Band gap: theory against experiment

LaRu2P2 (I4/mmm): calculated: r²SCAN 0.00 eV; DFT-LDA 0.00 eV; RPBE 0.00 eV; GGA-PBEsol 0.00 eV; LAK 0.00 eV; HSE 0.00 eV; GGA-PBE 0.00 eV; BLYP 0.00 eV | experiment: 0 eV (a metal, no gap)
antiperovskite Mn3AlN (Pm-3m): calculated: optB88-vdW 0.00 eV; revPBE 0.00 eV; GGA-PBE 0.00 eV; SCAN 0.00 eV; GGA-PBEsol 0.00 eV | experiment: 0 eV (a metal, no gap)
Ca2MgSi2O7 (P-421m): calculated: r2SCAN+rVV10 5.18 eV; HSEsol 6.24 eV; r²SCAN 5.23 eV; optB88-vdW 4.60 eV; DFT-LDA 4.58 eV; HSE 6.28 eV; MS2 4.91 eV; PBE0 7.01 eV | experiment: 7.0 eV (optical gap, roughly, between 10 K and room temperature, from the excitation spectra of Eu²⁺)
LiAsSe2 (Cc): calculated: r²SCAN 0.92 eV; GW (G0W0 from r2SCAN) 1.30 eV; GW (G0W0 from PBE) 1.08 eV; DFT-LDA 0.63 eV; GGA-PBE 0.67 eV; PBE+D3 0.56 eV; GW (G0W0 from PBEsol) 0.67 eV; GGA-PBEsol 0.47 eV | experiment: 1.11 eV (powder); 1.06 eV (optical gap, at an unstated temperature)